Calculated properties

When UN in Fm-3m is calculated with PBE+D3, the total magnetic moment per atom is 0.6 μB/atom. When zinc blende CuI is calculated with DFT (PBEsol), the theoretical smallest direct gap is 1.17 eV. When CuI (F-43m) is measured, the band gap is 2.95 eV (298 K). When tetragonal Br5CsPb2 is calculated with vdW-DF3-opt2, the shear modulus of a randomly oriented polycrystal is 11.2 GPa, the polycrystalline Young's modulus E is 28.2 GPa, the orientation-averaged Poisson's ratio is 0.255, the C11 is 39.3 GPa, the C12 is 22.6 GPa and the C13 is 10.6 GPa. When matlockite-type ClFSr in P4/nmm, #129 is calculated with r2SCAN+D3, the C33 is 80.3 GPa, the C44 is 31.1 GPa and the C66 is 33.5 GPa. Experimentally, ClFSr (P4/nmm) has a C33 of 76.8 GPa (ultrasonic and Brillouin scattering), a C44 of 28.7 GPa (ultrasonic and Brillouin scattering) and a C66 of 31.5 GPa (ultrasonic and Brillouin scattering). We ran PBE+D3 on eta′-Cu6Sn5 and found that its average volume per atom is 17 Å³ per atom. As measured, it has a volume of 17.78 Å³/atom (diffraction). We ran r2SCANh on mixed-valence perovskite AuCl3Cs and found that its formation energy is -1.3 eV atom⁻¹. We ran r2SCAN+rVV10 on cubic Fe4LaSb12 in Im-3, #204 and found that its shear modulus of a randomly oriented polycrystal is 66.5 GPa, its polycrystalline Young's modulus E is 156 GPa, its orientation-averaged Poisson's ratio is 0.171, its C11 is 197 GPa, its C12 is 19.9 GPa and its C13 is 19.9 GPa. When it is measured, the shear modulus is 57 GPa (skutterudite, 298 K, 99% dense), the Young's modulus is 141 GPa (ultrasound and nanoindentation) and the Poisson's ratio is 0.23 (skutterudite, 298 K, 99% dense). We ran DFT-LDA on alpha-Na3S4Sb and found that its top Γ-point phonon frequency ν_max with the long-range dipole-dipole (LO-TO) correction is 391 cm^-1.